Computed values

(0 0 1)-oriented baddeleyite titania surface, 5.0 Å film / LDA / valence band maximum below the vacuum level 7.7 eV [measured: TiO2 (P42/mnm): ionisation energy = 7.36 eV (single crystal, (001) face, photoelectron spectroscopy)]